Task: estimate the r2SCAN+rVV10 result for tetragonal As₂Ba₂Mn₄Se₃ in I4̄m2.
Answer: volume per atom 25.0 Å3/atom

Q: What does DFT (r2SCAN) give for cubic Cs₂I₆PTl in Fm3̄m?
A: The volume per atom is 44.6 Å3/atom.

Task: estimate the r2SCAN+rVV10 result for monoclinic CuFrNpTe₃ in P2₁/m.
Answer: volume per atom 37.1 Å3/atom

Task: estimate the DFT (r2SCAN) result for monoclinic AuLiO₂ in C2/m.
Answer: volume per atom 12.3 Å3/atom

Q: What does DFT (r2SCAN) give for tetragonal Os₂PaSi₂ in I4/mmm?
A: The volume per atom is 16.6 Å3/atom.

Q: What does r2SCAN+rVV10 give for rhombohedral Br₃Mn in R3?
A: The volume per atom is 27.1 Å3/atom.

Q: What does r2SCAN+rVV10 give for monoclinic Mg(OH)₂·H₂O in Pc?
A: The volume per atom is 7.5 Å3/atom.

Task: estimate the DFT (r2SCAN) result for tetragonal EuO₄Pa in I4₁/amd.
Answer: volume per atom 13.2 Å3/atom

Q: What does DFT (r2SCAN) give for ThRhSn in F-43m?
A: The volume per atom is 25.2 Å3/atom.

Task: estimate the r2SCAN+rVV10 result for orthorhombic CdNa₂Se₂ in Ibam.
Answer: volume per atom 25.6 Å3/atom

Q: What does DFT (r2SCAN) give for tetragonal GdRbTe₄ in P4/nbm?
A: The volume per atom is 36.4 Å3/atom.
In the lab, it shows a volume of 35.29 Å³/atom (diffraction).

Q: What does DFT-PBE give for triclinic Al₂I₃KS₂ in P1̄?
A: The volume per atom is 49.1 Å3/atom.

Q: What does r2SCAN+U give for tetragonal F₃Li₃NiO in P4/mmm?
A: The volume per atom is 8.5 Å3/atom.

Q: What does r2SCAN+rVV10 give for tetragonal CsCuTe₃Zn₂ in P4₂/mmc?
A: The volume per atom is 30.0 Å3/atom.

Task: estimate the DFT (r2SCAN) result for tetragonal CuPdPt₂ in P4/mmm.
Answer: volume per atom 14.3 Å3/atom

Task: estimate the DFT (r2SCAN) result for triclinic O₈PbZr₃ in P1.
Answer: volume per atom 11.8 Å3/atom

Task: estimate the DFT (r2SCAN) result for hexagonal BePtV in P6₃/mmc (NM calculation).
Answer: volume per atom 12.0 Å3/atom

Q: What does vdW-DF-cx give for cubic CaO₃Zr in Pm3̄m?
A: The volume per atom is 13.8 Å3/atom.
When it is measured, the volume is 12.99 Å³/atom (diffraction).

Task: estimate the r2SCAN+U result for triclinic Mn₂O₆V in P1.
Answer: volume per atom 9.8 Å3/atom

Task: estimate the r2SCAN+rVV10 result for rhombohedral F₆RaTh in R3̄m.
Answer: volume per atom 17.8 Å3/atom

Task: estimate the r2SCAN+rVV10 result for tetragonal CsF₂O₂Ta in P4/mmm.
Answer: volume per atom 16.7 Å3/atom

Task: estimate the r2SCAN+rVV10 result for tetragonal As₃BaMg₃Rb in P4/nmm.
Answer: volume per atom 26.4 Å3/atom

Q: What does DFT (r2SCAN) give for orthorhombic Al₂As₄MgSi in Cmc2₁?
A: The volume per atom is 23.2 Å3/atom.

Task: estimate the r2SCAN0 result for rhombohedral F₆KP in R3̄m.
Answer: volume per atom 12.9 Å3/atom
In the lab, F6KP (Pa-3) shows a volume of 14.32 Å³/atom (diffraction).